DFT results

Compound; Space group; System; Theory; Remark; Result; experiment
Ir₃RhAl₄; Im-3m; -; DFT-PBE; doubtful; DOS within ~0.2 eV of EF 0.277 states/eV per atom; -
MgAuP; P-62m; -; DFT (LDA); -; bulk elastic modulus 110 GPa; -
BaCO₃; C2/m; -; SevenNet-l3i5 (machine-learned potential); -; formation energy -2.3 eV/atom; BaCO3 (witherite, Pnma): formation enthalpy = -1210.8 kJ/mol (298 K)
La₂Sc₂SnSi; I4mm; under biaxial strain of +1% in the (001) plane, other dimensions fixed; DFT-PBE; -; "DOS within ~0.2 eV of EF 1.416 states/eV per atom; strain-induced change in total energy 2.399 meV/atom; direction-averaged in-plane stress σip (positive for tension) 1.308 GPa"; -
3R-CaSi₂; R-3m; starting from R-3m structure 1; DFT (LDA); -; formation energy -0.5 eV/atom; CaSi2 (6-layer polytype, R-3m): formation enthalpy = -113.4 kJ/mol (powder, 298 K, Knudsen effusion mass spectrometry and microbalance)
Ti₃IrSi₄; Pm; +1.6% (001) biaxial strain; DFT-r2SCAN; -; "unit-cell edge length a 4.994 Å; lattice constant b 3.820 Å; lattice parameter c 6.113 Å; theoretical density 6.385 g/cm3; average distance from each atom to its closest neighbor 2.507 Å; shortest Ir nearest-neighbour distance 2.510 Å"; -
Pb₂TiSnO₆; Pmm2; +1% (010) biaxial strain; DFT-PBE; -; computed VBM–CBM gap 1.8 eV; -
ordered W₀.₅Mo₀.₅Te₂; P-6m2; -; GW (G₀W₀@LDA); -; computed VBM–CBM gap 1.0 eV; -
Ga₂Al₂GeO₈; C2/m; uniaxially strained by +2.4% along [001], zero transverse strain; DFT-PBE; -; computed VBM–CBM gap 2.6 eV; -
Cu2Sb; P4/nmm; -; DFT-PBEsol; -; formation energy 0.0 eV/atom; formation enthalpy = -12.6 kJ/mol (γ)
InCrO₃; R3c; -; DFT-PBEsol; -; maximum atom-resolved spin moment 2.703 μ_B; InCrO3 (Pnma): ordered moment = 2.5 μB (for Cr, at 1.5 K, by neutron diffraction, on a polycrystal)
theta-Al₂O₃; -; +1.2% axial strain in the [001] direction; DFT-PBEsol; -; computed Eg (direct) 4.815 eV; unstrained Al2O3 (α, R-3c): band gap = 8.8 eV (300 K)